[r2SCAN+rVV10] Li2MgBr4 [I-42m, #121]: mean atomic volume = 27.5 Å³/atom
[DFT-r2SCAN] Th2GeAs [P4/mmm, #123]: magnetic moment per atom = 0.00 μ_B/atom
[DFT-r2SCAN] YbPdIn2 [Cmcm, #63]: computed E_g = 0.00 eV
[rev-vdW-DF2] HfSiTe [P4/nmm]: magnetic moment per atom = 0.00 μ_B/atom
[DFT-r2SCAN] SiB2N3 [Imm2, #44]: magnetic moment per atom = 0.00 μ_B/atom
[r2SCAN+rVV10] Ta2O4IBr [Amm2, #38]: ε_s = 50.4
[DFT-r2SCAN] Zr3Al [Pm-3m]: formation energy from the elements = -0.31 eV per atom
[DFT-r2SCAN] Pb(N3)Br [Pnma, #62] (remark: without LO-TO splitting): top zone-centre optical mode = 2191 cm⁻¹
[DFT-r2SCAN] YAsSe [Pnma, #62]: crystallographic density D_x = 5.99 g cm⁻³, energy above the lowest-energy combination of other phases = -35 meV/atom, cohesive energy per atom = 4.83 eV per atom, electronic density of states at the Fermi level N(E_F) = 0.00 per eV per atom
[r2SCAN+rVV10] Bi4O7 [Pna21, #33]: mean atomic volume = 15.2 Å³/atom; vs measured: Bi4O7 (P-1): volume = 15.47 Å³/atom (diffraction)
[r2SCAN+rVV10] ScCl2F [Immm, #71]: magnetic moment per atom = 0.00 μ_B/atom
[BEEF-vdW] Ni2Zn2Al [I4/mmm, #139]: magnetic moment per atom = 0.00 μ_B/atom
[DFT-r2SCAN] KNaB10C2 [I4mm, #107]: ε_s = 7.8
[DFT-r2SCAN] ReAsO6 [R-3, #148]: formation energy from the elements = -1.35 eV per atom
[DFT-r2SCAN] CsF5 [Imm2, #44]: mean atomic volume = 17.9 Å³/atom
[DFT-r2SCAN] ScAl2B6 [P6/mmm]: crystallographic density D_x = 3.38 g cm⁻³, energy above the lowest-energy combination of other phases = 38 meV/atom, cohesive energy per atom = 5.71 eV per atom, electronic density of states at the Fermi level N(E_F) = 0.18 per eV per atom